Task: estimate the HSE06 result for a (001)-oriented surface of galena (PbS) (15.0 Å film).
Answer: theoretical smallest direct gap 1.393 eV
When bulk PbS (rocksalt, Fm-3m) is measured, the smallest direct gap is 0.41 eV (300 K, direct).

Task: estimate the HSE06@PBE result for SnSiO4 (I41/amd).
Answer: theoretical smallest direct gap 3.737 eV

Task: estimate the TPSS result for cubic ZnSe(110) surface (6.0 Å film).
Answer: theoretical smallest direct gap 2.179 eV
In the lab, bulk ZnSe (cubic, F-43m) shows a band gap of 2.6 eV.

Task: estimate the HSE03 result for ZnInAlO$_{4}$(11$\bar{2}$0) surface (R3m) (4.9 Å film).
Answer: theoretical smallest direct gap 2.455 eV

Q: What does HSE06 give for InGa$_{2}$Al$_{2}$As$_{5}$ (Cm)?
A: The theoretical smallest direct gap is 1.331 eV.

Task: estimate the HSE06@PBE result for a (111) film of Na2S (about 11 Å thick, with K for the outermost Na).
Answer: theoretical smallest direct gap 2.234 eV

Q: What does HSE06@PBE give for ordered GeS$_{0.4}$Te$_{0.6}$(010) surface (Cm) (8.0 Å film) (remark: doubtful)?
A: The theoretical smallest direct gap is 1.252 eV.

Q: What does PBE give for the (001) surface of α-NaVO3 (C2/c) (8.3 Å film)?
A: The theoretical smallest direct gap is 2.771 eV.
Experimentally, bulk NaVO3 (C2/c) has a band gap of 3.1 eV (powder, 295 K, diffuse reflectance).